DFT results

1. PdF3 [R-3c]: r²SCAN (remark: has imaginary modes; may be too low, without LO-TO splitting) highest phonon frequency ω_max 526 cm-1
2. Pb6SeS5 [C2/m]: r2SCAN+rVV10 highest phonon frequency ω_max 237 cm-1, highest zone-centre LO frequency 231 cm-1, mean phonon frequency 107 cm-1, Debye temperature from the mean lattice vibrational frequency 205 K, largest gap in the phonon spectrum 0 cm-1, zero-point vibrational energy 19.9 meV per atom
3. bismuth magnesium oxide BiMg2O4 [Fd-3m]: r²SCAN (remark: may be too low, without LO-TO splitting) highest phonon frequency ω_max 625 cm-1
4. α-Sn [Fd-3m]: r²SCAN highest phonon frequency ω_max 189 cm-1, mean phonon frequency 121 cm-1, Debye temperature from the mean lattice vibrational frequency 233 K, largest gap in the phonon spectrum 0 cm-1, zero-point vibrational energy 22.5 meV per atom, c_v at 298 K 0.203 J/g·K [observed: Debye temperature = 210 K (gray)]
5. half-Heusler LaPdBi: r2SCAN+rVV10 highest phonon frequency ω_max 143 cm-1, highest zone-centre LO frequency 138 cm-1, mean phonon frequency 97 cm-1, Debye temperature from the mean lattice vibrational frequency 186 K, largest gap in the phonon spectrum 10 cm-1, zero-point vibrational energy 18.0 meV per atom
6. SbAsTe3 [Pnma]: r2SCAN+rVV10 highest phonon frequency ω_max 197 cm-1, mean phonon frequency 99 cm-1, Debye temperature from the mean lattice vibrational frequency 190 K, largest gap in the phonon spectrum 0 cm-1, zero-point vibrational energy 18.5 meV per atom, c_v at 298 K 0.210 J/g·K
7. lanthanum bismuth oxide La3BiO3 [C2/m]: r²SCAN highest phonon frequency ω_max 511 cm-1, highest zone-centre LO frequency 509 cm-1, mean phonon frequency 197 cm-1, Debye temperature from the mean lattice vibrational frequency 378 K, largest gap in the phonon spectrum 0 cm-1, zero-point vibrational energy 36.7 meV per atom
8. manganese hafnium fluoride MnHfF6 [R-3]: r2SCAN+U highest phonon frequency ω_max 642 cm-1, mean phonon frequency 253 cm-1, Debye temperature from the mean lattice vibrational frequency 486 K, largest gap in the phonon spectrum 154 cm-1, zero-point vibrational energy 47.1 meV per atom, c_v at 298 K 0.492 J/g·K
9. full-Heusler Ru2TiGe: r²SCAN (remark: may be too low, without LO-TO splitting) highest phonon frequency ω_max 364 cm-1
10. Na2Al(OH)4Cl [P4/nmm]: r²SCAN highest phonon frequency ω_max 3719 cm-1, highest zone-centre LO frequency 3719 cm-1, mean phonon frequency 766 cm-1, Debye temperature from the mean lattice vibrational frequency 1469 K, largest gap in the phonon spectrum 2595 cm-1, zero-point vibrational energy 142.4 meV per atom
11. SrSb2O6 [P63/mcm]: r²SCAN highest phonon frequency ω_max 695 cm-1, highest zone-centre LO frequency 695 cm-1, mean phonon frequency 378 cm-1, Debye temperature from the mean lattice vibrational frequency 725 K, largest gap in the phonon spectrum 98 cm-1, zero-point vibrational energy 70.3 meV per atom
12. CaAl12Si4O27 [P-3]: r²SCAN highest phonon frequency ω_max 1064 cm-1, highest zone-centre LO frequency 1054 cm-1, mean phonon frequency 510 cm-1, Debye temperature from the mean lattice vibrational frequency 979 K, largest gap in the phonon spectrum 0 cm-1, zero-point vibrational energy 94.9 meV per atom
13. calcium aluminum oxide Ca3Al2O6 [I4/mmm]: r²SCAN highest phonon frequency ω_max 825 cm-1, highest zone-centre LO frequency 825 cm-1, mean phonon frequency 377 cm-1, Debye temperature from the mean lattice vibrational frequency 724 K, largest gap in the phonon spectrum 0 cm-1, zero-point vibrational energy 70.1 meV per atom
14. MgZnGeO4 [P4122]: r²SCAN highest phonon frequency ω_max 739 cm-1, highest zone-centre LO frequency 739 cm-1, mean phonon frequency 402 cm-1, Debye temperature from the mean lattice vibrational frequency 771 K, largest gap in the phonon spectrum 0 cm-1, zero-point vibrational energy 74.7 meV per atom
15. sodium lead oxide Na2PbO2 [Pbcn]: r²SCAN highest phonon frequency ω_max 536 cm-1, mean phonon frequency 236 cm-1, Debye temperature from the mean lattice vibrational frequency 453 K, largest gap in the phonon spectrum 24 cm-1, zero-point vibrational energy 43.9 meV per atom, c_v at 298 K 0.383 J/g·K
16. monoclinic NiWO4: r2SCAN+U highest phonon frequency ω_max 904 cm-1, highest zone-centre LO frequency 898 cm-1, mean phonon frequency 394 cm-1, Debye temperature from the mean lattice vibrational frequency 755 K, largest gap in the phonon spectrum 0 cm-1, zero-point vibrational energy 73.2 meV per atom
17. Li4WO5 [P-1]: r²SCAN highest phonon frequency ω_max 859 cm-1, highest zone-centre LO frequency 858 cm-1, mean phonon frequency 390 cm-1, Debye temperature from the mean lattice vibrational frequency 749 K, largest gap in the phonon spectrum 0 cm-1, zero-point vibrational energy 72.6 meV per atom
18. strontium niobium fluoride SrNb2F11 [Ibam]: r²SCAN (remark: has imaginary modes; may be too low, without LO-TO splitting) highest phonon frequency ω_max 678 cm-1
19. L21 Pd2ZrIn: r²SCAN highest phonon frequency ω_max 187 cm-1, mean phonon frequency 113 cm-1, Debye temperature from the mean lattice vibrational frequency 217 K, largest gap in the phonon spectrum 0 cm-1, zero-point vibrational energy 21.0 meV per atom, c_v at 298 K 0.231 J/g·K [observed: Debye temperature = 236 K (Heusler, ceramic, calorimetric, specific heat)]
20. copper manganese tin sulfide CuMn3Sn2S8 [R3m]: r²SCAN highest phonon frequency ω_max 353 cm-1, mean phonon frequency 189 cm-1, Debye temperature from the mean lattice vibrational frequency 363 K, largest gap in the phonon spectrum 0 cm-1, zero-point vibrational energy 35.2 meV per atom, c_v at 298 K 0.446 J/g·K
21. scandium vanadium oxide Sc6VO12 [R-3]: r²SCAN (remark: has imaginary modes; may be too low, without LO-TO splitting) highest phonon frequency ω_max 720 cm-1
22. AgGa5Se4S4 [P-42m]: r²SCAN highest phonon frequency ω_max 369 cm-1, highest zone-centre LO frequency 369 cm-1, mean phonon frequency 186 cm-1, Debye temperature from the mean lattice vibrational frequency 357 K, largest gap in the phonon spectrum 25 cm-1, zero-point vibrational energy 34.6 meV per atom
23. C4H2O3 [P212121]: r2SCAN+rVV10 highest phonon frequency ω_max 3279 cm-1, mean phonon frequency 922 cm-1, Debye temperature from the mean lattice vibrational frequency 1769 K, largest gap in the phonon spectrum 1377 cm-1, zero-point vibrational energy 171.5 meV per atom, c_v at 298 K 1.03 J/g·K
24. ZnInGaSe3S [P1]: r2SCAN+rVV10 highest phonon frequency ω_max 352 cm-1, highest zone-centre LO frequency 352 cm-1, mean phonon frequency 167 cm-1, Debye temperature from the mean lattice vibrational frequency 320 K, largest gap in the phonon spectrum 42 cm-1, zero-point vibrational energy 31.0 meV per atom
25. magnesium tin oxide MgSn2O5 [Cmcm]: r²SCAN highest phonon frequency ω_max 767 cm-1, highest zone-centre LO frequency 766 cm-1, mean phonon frequency 376 cm-1, Debye temperature from the mean lattice vibrational frequency 721 K, largest gap in the phonon spectrum 0 cm-1, zero-point vibrational energy 69.9 meV per atom
26. magnesium cadmium tin arsenide MgCdSn2As4 [I-4]: r2SCAN+rVV10 highest phonon frequency ω_max 299 cm-1, highest zone-centre LO frequency 299 cm-1, mean phonon frequency 159 cm-1, Debye temperature from the mean lattice vibrational frequency 305 K, largest gap in the phonon spectrum 44 cm-1, zero-point vibrational energy 29.5 meV per atom
27. barium lanthanum ruthenium oxide BaLa2RuO7 [P21/c]: r²SCAN (remark: may be too low, without LO-TO splitting) highest phonon frequency ω_max 698 cm-1
28. CsH2PO3 [P21/c]: r²SCAN highest phonon frequency ω_max 3068 cm-1, highest zone-centre LO frequency 3068 cm-1, mean phonon frequency 714 cm-1, Debye temperature from the mean lattice vibrational frequency 1370 K, largest gap in the phonon spectrum 1112 cm-1, zero-point vibrational energy 132.8 meV per atom
29. Sr4LaO(BO3)3 [Cm]: r²SCAN highest phonon frequency ω_max 1327 cm-1, highest zone-centre LO frequency 1323 cm-1, mean phonon frequency 429 cm-1, Debye temperature from the mean lattice vibrational frequency 822 K, largest gap in the phonon spectrum 276 cm-1, zero-point vibrational energy 79.7 meV per atom
30. yttrium hafnium oxide Y2HfO5 [Pnma]: r²SCAN highest phonon frequency ω_max 814 cm-1, highest zone-centre LO frequency 775 cm-1, mean phonon frequency 334 cm-1, Debye temperature from the mean lattice vibrational frequency 641 K, largest gap in the phonon spectrum 20 cm-1, zero-point vibrational energy 62.2 meV per atom
31. Sr4FeRuO8 [Cmmm]: r2SCAN+U highest phonon frequency ω_max 780 cm-1, highest zone-centre LO frequency 780 cm-1, mean phonon frequency 290 cm-1, Debye temperature from the mean lattice vibrational frequency 556 K, largest gap in the phonon spectrum 0 cm-1, zero-point vibrational energy 53.9 meV per atom
32. LiTi2O4 [P2/m]: r2SCAN+U (remark: has imaginary modes; may be too low, without LO-TO splitting) highest phonon frequency ω_max 660 cm-1